DFT results

InTaO4 (space group C2/m), +1.5% uniaxial strain along [010] by DFT (LDA) -> atomic volume 14.0 Å³/atom [observed: unstrained InTaO4 (P2/c): volume = 11.98 Å³/atom (diffraction)]
LuNi4Au (space group F-43m, no. 216) by DFT (PBEsol) -> atomic volume 13.2 Å³/atom
Z-phase TaCrN, +0.75% biaxial strain in the (001) plane by AM05 -> atomic volume 10.9 Å³/atom
Li2HgSiSe4 (space group I-4, no. 82) by DFT (LDA) -> atomic volume 23.1 Å³/atom
AsSeI (space group P21/m, no. 11) by rVV10 -> atomic volume 31.1 Å³/atom [observed: AsSeI (P21/c): volume = 30.09 Å³/atom (diffraction)]
chalcopyrite copper indium sulfide, +3% biaxial strain in the (001) plane by DFT (LDA) -> atomic volume 20.5 Å³/atom [observed: unstrained CuInS2 (I-42d): volume = 21.20 Å³/atom (diffraction)]
r-boron monosulfide by rev-vdW-DF2 -> atomic volume 13.6 Å³/atom
ordered AgInSe0.5S1.5 (space group C2, no. 5), +1% biaxial strain in the (001) plane by DFT (LDA) -> atomic volume 24.2 Å³/atom